* tetragonal Pd₂B [#140]: PBEsol volume per atom 11.6 A^3/atom [expt.: Pd2B (Pnnm): volume 12.47 Å³/atom (diffraction)]
* Fe3Si [Fm-3m]: HSE06 (remark: doubtful) volume per atom 11.9 A^3/atom [expt.: volume 11.34 Å³/atom (diffraction)]
* tetragonal Hf₄ZrRh [#123], uniaxial strain ε = -1% along [001]: PBEsol volume per atom 19.9 A^3/atom
* cubic CaPbSn₂O₆ [#225]: SevenNet-l3i5 (machine-learned potential) volume per atom 13.7 A^3/atom
* trigonal Pb₃Cu₂Zn₂P₄ [#164]: PBEsol volume per atom 19.4 A^3/atom
* V4PbC2As [P-6m2]: HSE06 volume per atom 12.7 A^3/atom
* orthorhombic MoCoPt₂ [#25], parallel spins: PBEsol volume per atom 14.0 A^3/atom
* trigonal Fe₈PtNi [#156]: EAM (force field) volume per atom 12.0 A^3/atom
* TaNb3N4 [P21/m], at 3 GPa: r2SCAN volume per atom 10.7 A^3/atom
* monoclinic Pb₄Sn₂S₃Se₃ [#8]: r2SCAN volume per atom 27.8 A^3/atom
* hexagonal K₂ScInO₄ [#187], (0001) biaxial strain, ε = -1%: HSE06 volume per atom 13.9 A^3/atom
* monoclinic ordered C₂Te₀.₅S₂.₅ [#7], external pressure of 2 GPa: rVV10 volume per atom 18.4 A^3/atom
* tetragonal Fe₃AlSiGe [#123]: PBEsol volume per atom 11.1 A^3/atom
* SiN [Pnnm]: r2SCAN volume per atom 12.5 A^3/atom
* rhombohedral Ga₄Al₃P₃Sb₄ [#160], (0001) biaxial strain, ε = -1.6%: PBEsol volume per atom 24.5 A^3/atom
* Sb2S3 [P21/m]: SOGGA volume per atom 25.9 A^3/atom [expt.: Sb2S3 (Pnma): volume 24.41 Å³/atom (diffraction)]